Computed values

- SbInSe2Te, sheet, +1% biaxial strain in its plane: PBE+D3 energy relative to the unstrained cell 1.613 meV/atom, mean in-plane stress, positive in tension 0.850 N/m
- Mg2Cd2P2BrCl in C2, no. 5, +1.5% strain along [010], no Poisson relaxation: HSE06@PBE theoretical smallest direct gap 2.672 eV
- rhombohedral BaTiO3 in R3m, no. 160, under uniaxial strain of -1.5% in the [0001] direction: vdW-DF-cx volume 13 Å³ per atom; vs observed: unstrained BaTiO3 (R3m): volume = 12.84 Å³/atom (diffraction)
- Sr2ZrTiO6 in P4mm: r2SCAN (remark: doubtful: it includes the strain energy of another functional's geometry) energy relative to the I4/m structure 29.37 meV/atom